Calculated properties

compound, space group, expt., theory, static permittivity
Be2Al2S5, P1, -, DFT (r2SCAN), 7.4
monoclinic NbO2F, No. 9, "NbO2F (alloy, Pm-3m): static permittivity = 80 (film, impedance analyser)", r2SCAN+rVV10, 43.7
orthorhombic K2NiP2, No. 63, -, DFT (r2SCAN), 11.4
monoclinic NbMoO5Cl, No. 6, -, r2SCAN+rVV10, 12.8
quartz (SiO2), No. 154, "static permittivity = 4.4 (quartz, typical approximate value)", DFT (r2SCAN), 4.5
orthorhombic Cs3SbO4, No. 62, -, r2SCAN+rVV10, 7.9
tetragonal BaRe2O8, No. 87, -, DFT (r2SCAN), 4.5
tetragonal KLiTe, No. 129, -, r2SCAN+rVV10, 7.6
Li2AlCl5, P21, -, r2SCAN+rVV10, 5.5
V2O5, P4/n, V2O5 (Pmmn): static permittivity = 14, DFT (r2SCAN), 31.5
monoclinic NaGaBrCl3, No. 8, -, r2SCAN+rVV10, 7.8
rhombohedral Na2Be3O4, No. 155, -, DFT (r2SCAN), 19.6
monoclinic LaIBr2, No. 11, -, r2SCAN+rVV10, 9.6
orthorhombic NaZnScSe3, No. 62, -, r2SCAN+rVV10, 17.5
trigonal LaCuTeSe, No. 156, -, DFT (r2SCAN), 15.3
monoclinic RbB2F7, No. 5, -, r2SCAN+rVV10, 3.8
Cs2NaBiCl6, Fm-3m, -, DFT (r2SCAN), 9.8
trigonal Tl3In3TeS2, No. 157, -, r2SCAN+rVV10, 45.3
rhombohedral YAgS2, No. 166, -, r2SCAN+rVV10, 21.5
trigonal Na2Zr(OH)6, No. 147, -, r2SCAN+rVV10, 7.2
monoclinic TlBSe3, No. 9, -, r2SCAN+rVV10, 19.8
hexagonal Be2AlF7, No. 176, -, r2SCAN+rVV10, 3.4
monoclinic WO2(SO4), No. 7, -, r2SCAN+D4, 19.6
monoclinic LiHgB3O6, No. 12, -, hybrid DFT (HSE06), 4.1
rhombohedral NaLaO2, No. 166, -, r2SCAN+rVV10, 18.9
cubic RbCdF3, Pm-3m, -, DFT (r2SCAN), 12.0
triclinic V4MoO13, No. 1, -, DFT (r2SCAN), 22.0
hexagonal CaCO3, No. 182, "CaCO3 (phase not stated): static permittivity = 8.67 (298 K, component eps11, at 94 GHz)", DFT (r2SCAN), 7.3
orthorhombic Ba3WO5Cl2, No. 38, -, r2SCAN+rVV10, 11.4
monoclinic LiBeBr3, No. 12, -, r2SCAN+rVV10, 7.9
monoclinic CaB2O4, No. 15, -, DFT (r2SCAN), 7.3
orthorhombic Ba2BiVO6, No. 36, "Ba2BiVO6 (monoclinic): static permittivity = 25 (ceramic, 298 K, approximate value)", DFT (r2SCAN), 12.5